Computed values

beta-HgS (F$\bar{4}$3m), Pd$_{Hg}$, 1 in every 16 substituted | DFT-HSE06 (remark: doubtful: a hybrid seldom loses a moment, so this one has probably kept a false state from its start) | calculated widest gap in the density of states around E$_{F}$ 0.254 eV | calculated HOMO-LUMO gap 0.000 eV | total magnetization of the cell 0.000 μB | maximum atom-resolved spin moment 0.000 μB [measured: HgS (F-43m): optical gap = 0.54 eV (film, absorption edge from transmission and reflection)]